Simulation summary

| Compound | Symmetry | System | Functional | Remark | Energy of formation [eV per atom] | experimental value |
|---|---|---|---|---|---|---|
| O4 Ti1 V1 | Pmc21 | - | LAK | doubtful: it includes the strain energy of another functional's geometry | -2.98 | - |
| In4PSb3 | Pmm2 | - | PBE | - | -0.12 | - |
| Mn1 Si4 Ta1 | C2/m | - | PET-OMat-S (machine-learned potential) | - | -0.34 | - |
| C1 Ge1 Si1 Sn1 | R3m | - | r2SCAN | doubtful: it includes the strain energy of another functional's geometry | 0.35 | - |
| Ge1 Pd1 Pt1 Si1 | Pmn21 | - | WC | - | -0.55 | - |
| Hf2 S6 Zr1 | P-31m | - | LDA | doubtful: it includes the strain energy of another functional's geometry | -1.70 | - |
| Sr3Ca5In2Bi2 | Fmm2 | - | PBE+SOC | doubtful: it includes the strain energy of another functional's geometry | -0.56 | - |
| Al1 Ga1 O3 | R3m | atomically thin sheet, thickness 1 layer | SevenNet-0+D3(BJ) (machine-learned potential) | - | -2.33 | - |
| Ag1 Al1 S1 Se1 | I212121 | - | r2SCAN | doubtful: it includes the strain energy of another functional's geometry | -0.82 | - |
| In2Al5Ga3Sb10 | Pm | - | PBE+D3(BJ) | doubtful: it includes the strain energy of another functional's geometry | -0.07 | - |
| MnP-type platinum silicide | - | - | PBE | doubtful: it includes the strain energy of another functional's geometry | -0.61 | formation enthalpy -120 kJ/mol, or -0.62 eV/atom (298.15 K) |
| Ba1 C1 Cl1 N1 S1 | P21/m | - | PET-OMat-S (machine-learned potential) | - | -1.22 | - |
| Ni2O3 | R-3c | - | r2SCAN | doubtful: it includes the strain energy of another functional's geometry | -1.06 | Ni2O3 (phase not stated): formation enthalpy -489.5 kJ/mol, or -1.015 eV/atom |
| Br2 Cr1 I1 | - | atomically thin sheet | vdW-DF2 | doubtful: it includes the strain energy of another functional's geometry | -0.96 | - |
| Nb4C4N | Cm | - | PBEsol | - | -0.32 | - |
| Al1 Ga4 In3 O12 | R3 | - | LDA | doubtful: it includes the strain energy of another functional's geometry | -2.22 | - |
| Ge2 O12 Si1 Sn3 | P2 | - | PBEsol | doubtful: it includes the strain energy of another functional's geometry | -1.56 | - |
| Ca4 Cl5 F3 | P-43m | - | LDA | - | -3.18 | - |
| Ta2NbGe6 | C222 | - | PBE | - | -0.28 | - |
| C3 Ge1 Si4 | P3m1 | - | PET-MAD-S 1.6 (machine-learned potential) | - | 0.05 | - |
| Al2 Ni1 Pt1 | I4/mmm | - | r2SCAN | - | -0.85 | - |
| Li1 Na1 O6 Ta2 | Cmmm | - | MACE-MPA-0 (machine-learned potential) | - | -2.79 | - |
| ordered Sb2S1.5Se1.5 | Pmc21 | - | MACE-MPA-0+D3(BJ) (machine-learned potential) | - | -0.33 | - |
| MgCd4HgSeS5 | Cm | - | SevenNet-0 (machine-learned potential) | - | -0.67 | - |